Calculated properties

cubic InWBa2O6 [Fm-3m]
functional: r2SCAN meta-GGA
theoretical band gap: 0.00 eV

trigonal Y2H2BrI3 [P-3m1], P-3m1-type order, 20% pairs of dissimilar atoms
functional: HSE06+D3
theoretical band gap: 3.81 eV

triclinic C4Cl4S3 [P-1], at 1.5 gigapascals
functional: rVV10
theoretical band gap: 1.35 eV

monoclinic Bi4MgSrO8 [Cm]
functional: DFT-LDA
theoretical band gap: 1.94 eV

Ba2GaNbO6 [P4/mmm]
functional: evGW0@PBEsol
theoretical band gap: 2.70 eV

orthorhombic Mo3NP [Cmcm]
functional: PBEsol+DMFT
theoretical band gap: 0.00 eV

orthorhombic C6H13ClN2 [Cmc21]
functional: TASK
theoretical band gap: 6.57 eV

BeZn2SSe2 [Imm2]
functional: sX-LDA
theoretical band gap: 3.01 eV

C3H12TlN [R3m], at 3 GPa
functional: DD-RSH-CAM
theoretical band gap: 7.24 eV

trigonal ZnCd2S2Te [P3m1], -1.5% [1-100] uniaxial strain
functional: DFT-LDA
theoretical band gap: 0.00 eV

La2PdCdSb2O2 [P-4m2], on the lattice of La2PdZnSb2O2
functional: MS-PBEl
theoretical band gap: 0.00 eV

monoclinic Sc4TeSe5 [C2], +1.2% [100] uniaxial strain
functional: HSE06 hybrid DFT
theoretical band gap: 1.74 eV

monoclinic SrCF [C2/m], (001)-plane biaxial strain: -4.5%
functional: GLLB-SC
theoretical band gap: 6.78 eV

trigonal BeCaAsH [P3m1]
functional: HSEsol
theoretical band gap: 1.81 eV

ReSSe [Pm], on the lattice of WSSe
functional: HSE06 hybrid DFT
theoretical band gap: 0.00 eV
measured: unstrained ReSSe (alloy, P-1): optical gap = 1.39 eV (exciton peak in optical absorption)

orthorhombic MnMg3O4 [Pmmm]
functional: DFT-LDA
theoretical band gap: 1.29 eV

rhombohedral Cu2Pt6Ca3Ba [R3m]
functional: HSE06 hybrid DFT
theoretical band gap: 0.00 eV

rhombohedral In2Pt2Mg3 [R-3m], keeping the Mg3Ni2In2 lattice
functional: BEEF-vdW
theoretical band gap: 0.00 eV

orthorhombic BiPbIn [Pnma]
functional: AM05
theoretical band gap: 0.00 eV

Sn2SSe3, free-standing 2D crystal
functional: r2SCAN meta-GGA
theoretical band gap: 1.16 eV

rhombohedral Mg2Pb3S5 [R3m]
functional: r2SCAN+rVV10
theoretical band gap: 1.75 eV

Ni5GaSe2 [I4/mmm], -3% biaxial strain in the (001) plane, other dimensions held
functional: vdW-DF-cx
theoretical band gap: 0.00 eV

orthorhombic Pb4PdPtCa2 [Amm2], keeping the Ba2PtPdPb4 lattice
functional: r2SCAN meta-GGA
theoretical band gap: 0.00 eV

rhombohedral As2S2Se [R-3m], (0001)-plane biaxial strain: +1.5%
functional: r2SCAN+D3(BJ)
theoretical band gap: 0.77 eV
measured: unstrained As2S2Se (amorphous): optical gap = 1.79 eV (298 K, glass; edge at 15% transmission, 0.178 cm thick (absorption about 8 cm-1), optical transmission)